* As5 Ga1 Se6 Te3 (space group P3m1), (0001) in-plane biaxial strain of +3%: MACE-MPA-0+D3(BJ) (machine-learned potential) cell volume per atom 24 Å^3/atom
* C1 Cd1 Sc2 Sn1 (space group P4/mmm): MACE-MPA-0 (machine-learned potential) E_f -0.4 eV/atom
* Cs2InH4F (space group P4/mmm): SevenNet-0 (machine-learned potential) wavenumber of the lowest-lying optical phonon at the Brillouin zone centre (negative if imaginary) 39.06 cm-1
* Mn2 Zn3 Zr1 (space group P4/mmm): PET-OMat-S (machine-learned potential) cell volume per atom 15 Å^3/atom
* C3 Cr2 Ta2 Ti2 (space group C2/m), cell parameters taken from Ti2Ta2Nb2C3: r2SCAN-L average DOS within approximately ±0.2 eV of the Fermi level 0.544 states/eV per atom
* O8 Si1 Sn2 Zn2 (space group C2/m): r2SCAN+D3(BJ) calculated band gap E_g 2.2 eV
* Co6Pt2SiGe3 (space group P3m1): PET-OMat-S (machine-learned potential) Voigt–Reuss–Hill shear modulus 29.52 GPa, modulus of elasticity (Hill average) 83.29 GPa, second-order elastic constant C11 256.5 GPa, second-order elastic constant C12 210.2 GPa, second-order elastic constant C13 119.4 GPa, second-order elastic constant C33 142.5 GPa
* Al7 As2 Sb5 (space group R3m), under 1.5 GPa: DFT-PBEsol cell volume per atom 27 Å^3/atom
* NiTe2 (space group P63/mmc): HSE12s calculated band gap E_g 0.0 eV; vs experiment: NiTe2 (P-3m1): band gap 0 eV (a metal, no gap)
* Al6 Ir1 Ni1 Ru4 (space group P4mm): DFT-r2SCAN average DOS within approximately ±0.4 eV of the Fermi level 0.515 states/eV per atom
* Cd1 Co1 Mn1 Si1 (space group P4mm), (100) in-plane biaxial strain of +3.6%: DFT (LDA) total magnetic moment per atom 0.6 μB/atom
* C1 Si8 Sn1 (space group R3m), -2.4% axial strain in the [11-20] direction: DFT-HSE06 average DOS within approximately ±0.2 eV of the Fermi level 0.096 states/eV per atom, strain energy per atom 3.960 meV/atom, longitudinal stress in uniaxial tension (+) or compression (−) -3.058 GPa
* Mg1 O3 Sn2 (space group C2/m), (001) in-plane biaxial strain of -2%: r2SCAN+D3(BJ) m_h* (harmonic average over directions) 0.898 m_0, strain energy per atom 7.782 meV/atom, mean in-plane normal stress in the tension-positive convention -3.631 GPa
* Cd1 Pb3 Sn2 Te6 (space group C2/m): BEEF-vdW (remark: doubtful: the gap is so narrow that the bands may be crossed or inverted) calculated band gap E_g 0.1 eV
* Ba1 Mo1 Se3 W2 (space group P2_1/m): TPSS average DOS within approximately ±0.4 eV of the Fermi level 0.411 states/eV per atom
* Mo2CdC (space group R3m): PET-OMAD-S (machine-learned potential) wavenumber of the lowest-lying optical phonon at the Brillouin zone centre (negative if imaginary) 74.02 cm-1